First-principles data

* HfTaMnFe (P4mm, tetragonal): r2SCAN meta-GGA mean spins by Hirshfeld partitioning (Fe) 0.96 μB
* Al0.25Ga0.75N/In0.1875Ga0.8125N heterojunction grown on GaN(0001): HSE06 + SOC (remark: this method failed a lab check: barrier for holes) hole barrier from the first layer into the second -0.374 eV
* InAlN2 (Pmc21, orthorhombic), N_i: r2SCAN with HSE06 band edges (remark: further charges may be stable) transition level above valence band (+3/+2) 0.02 eV, transition level below conduction band (+3/+2) 2.48 eV, transition level above valence band (+2/+1) 0.58 eV
* Co6AuP4 (P-6m2): r2SCAN meta-GGA field gradient Vzz (Au) 5.54 ×10²¹ V/m², field gradient's asymmetry (Au) 0.02, quadrupole coupling size (Au) 73.3 MHz, highest NQR line (Au) 36.6 MHz
* Ca3CoScO6 (R-3c, rhombohedral): r2SCAN+U hole polaron mass 7.1 m_e
* La7AgMn8O23 (Pm, monoclinic): r2SCAN+U states at the Fermi level per eV per atom of its element (Ag 4d) 0.003, states at the Fermi level per eV per atom of its element (La 5d) 0.007, states at the Fermi level per eV per atom of its element (La 4f) 0.003, states at the Fermi level per eV per atom of its element (Mn 3d) 0.22, states at the Fermi level per eV per atom of its element (O 2p) 0.068
* KOsP (P4/nmm, tetragonal): r2SCAN+rVV10 quadrupole coupling size (Os) 517 MHz, highest NQR line (Os) 258 MHz
* In9GaSn2 (Pmmm): r2SCAN meta-GGA energy above hull 73 meV/atom
* normal spinel ZnFe2O4: AM05 spin moment of Fe 0.90 μB, spin moment of O 0.01 μB [experiment: ordered moment 3 μB (single crystal, for Fe, 6 K, single-crystal neutron diffraction)]
* Sr2Bi3 (Pnna, orthorhombic): HSE06 + SOC undoped Seebeck coefficient (300 K) -7 μV/K
* Na2S2O7 (P-1, triclinic), at 300 K: r2SCAN meta-GGA four phonon percent of heat carrying phonons scattering 24, tunnelling percent of conductivity 36
* vacancy-ordered double perovskite Cs2PtBr6, holes: HSE06 + SOC highest power factor over relaxation time (300 K) 16 ×10¹⁰ W/(m K² s), highest power factor over relaxation time (600 K) 32 ×10¹⁰ W/(m K² s), highest power factor over relaxation time (900 K) 37 ×10¹⁰ W/(m K² s)
* Ir2SnSi2 (I4/mmm), 193Ir Mössbauer spectrum: r2SCAN meta-GGA quadrupole splitting (Ir) -2.63 mm/s, field gradient Vzz (Ir) -17.0 ×10²¹ V/m², field gradient's asymmetry (Ir) 0.00
* Nb2Co2GaSb (I-42d): GW (G₀W₀@r2SCAN) theoretical least direct gap 1.02 eV, theoretical band gap with spin-orbit coupling 1.00 eV, theoretical least direct gap with spin-orbit coupling 1.00 eV
* Ni(SCN)2 (C2/m, monoclinic), at 300 K: r2SCAN+rVV10 median lifetime (heat carriers along the best direction) 8.4 ps
* Nd2Cu(SO4)2(TeO3)2 (P-1), at 300 K: r2SCAN meta-GGA lattice thermal conductivity 2.4 W/(m K), isotopically pure lattice thermal conductivity 2.4 W/(m K), lattice thermal conductivity in 100 nm grains 1.9 W/(m K), lattice thermal diffusivity 1.2 mm²/s, heat capacity weighted anharmonic linewidth percent of frequency 2.0
* BaCu2S2 (I4/mmm, tetragonal): HSE06 + SOC undoped conductivity over relaxation time (a, 900 K) 0.0024 ×10¹⁸ per Ω m s, undoped conductivity over relaxation time (c, 900 K) 0.00035 ×10¹⁸ per Ω m s
* double perovskite Sr2CaWO6 (P21/c, monoclinic), holes: r2SCAN + SOC (remark: The holes are so heavy that they may hop rather than move in bands, which the calculation assumes) highest power factor over relaxation time (300 K) 11 ×10¹⁰ W/(m K² s), highest power factor over relaxation time (600 K) 12 ×10¹⁰ W/(m K² s), highest power factor over relaxation time (900 K) 14 ×10¹⁰ W/(m K² s)
* TaCoRh2 (P4/mmm): r2SCAN + SOC orbital moments (spins along c, Rh) 0.009 μB, orbital moments (spins along a, Ta) -0.012 μB, orbital moments (spins along a, Rh) 0.006 μB
* Sr2NbN3 (C2/c), interstitial Nb: r2SCAN with HSE06 band edges transition level above valence band (+5/+3) 1.34 eV, transition level below conduction band (+5/+3) 2.02 eV, transition level above valence band (+3/+2) 1.60 eV, transition level below conduction band (+3/+2) 1.75 eV, transition level above valence band (+2/+1) 2.00 eV, transition level below conduction band (+2/+1) 1.36 eV
* Sc4Pt2Au (R-3m, rhombohedral): r2SCAN meta-GGA field gradient Vzz (Pt) 1.95 ×10²¹ V/m², field gradient's asymmetry (Pt) 0.00, field gradient Vzz (Au) 0.10 ×10²¹ V/m², field gradient's asymmetry (Au) 0.00, quadrupole coupling size (Au) 1.38 MHz, highest NQR line (Au) 0.689 MHz
* Mn2VSi (Fm-3m, cubic): r2SCAN meta-GGA spin wave stiffness 1210 meV Å², exchange stiffness 11 pJ/m
* Sr2VWO6 (C2/m, monoclinic): r2SCAN+U shifted to the HSE06 gap refractive index at 589 nm (perpendicular to the ab plane) 1.85, refractive index at 589 nm (along b) 2.96, refractive index at 589 nm (along a) 3.37
* tetragonal LaVO4, vanadium-on-La antisite, in the growth that favours it most: r2SCAN with HSE06 band edges formation energy with Fermi level at valence band top (charge +1) -0.29 eV, formation energy with Fermi level at valence band top (charge 0) 2.41 eV, formation energy with Fermi level at valence band top (charge -1) 5.80 eV
* Sc8Ru2Au (Imm2, orthorhombic): r2SCAN meta-GGA quadrupole coupling size (Au) 145 MHz, highest NQR line (Au) 72.8 MHz
* V2RuIr (P21/m): r2SCAN meta-GGA universal anisotropy index 0.24
* La3GaO6 (Cmc21, orthorhombic), La_Ga: r2SCAN with HSE06 band edges transition level below conduction band (-2/-4) 0.79 eV
* BaMgO2 (Cmcm, orthorhombic), K_Ba, in the growth that favours it most: r2SCAN with HSE06 band edges (remark: further charges may be stable) formation energy with Fermi level in mid gap -0.53 eV
* Ag4CdGe2S7 (Cc, monoclinic): r2SCAN + SOC (remark: The undoped crystal's own electrons and holes change the coefficient by 10 μV/K or more up to 10¹⁸ per cm³ at 900 K, and the second set's often at heavier doping and lower temperature too. Those values hang on the gap, and on giving electrons and holes the same relaxation time. r2SCAN usually makes a gap too narrow. HSE06 gives these bands a gap of 1.85 eV) undoped Seebeck coefficient (best conducting, 600 K) -881 μV/K, undoped Seebeck coefficient (second, 600 K) -832 μV/K, undoped Seebeck coefficient (third, 600 K) -784 μV/K
* MgGaF5 (C2221, orthorhombic), Ga_Mg, in the growth that favours it most: r2SCAN with HSE06 band edges formation energy with Fermi level in mid gap -1.06 eV
* La8Co3Ir2 (C2/m, monoclinic): r2SCAN meta-GGA field gradient Vzz (Ir) 9.21 ×10²¹ V/m², field gradient's asymmetry (Ir) 0.79, quadrupole coupling size (Ir) 182 MHz, highest NQR line (Ir) 99.9 MHz
* PtZnGe (P4/nmm, tetragonal): r2SCAN meta-GGA field gradient Vzz (Pt) -23.6 ×10²¹ V/m², field gradient's asymmetry (Pt) 0.00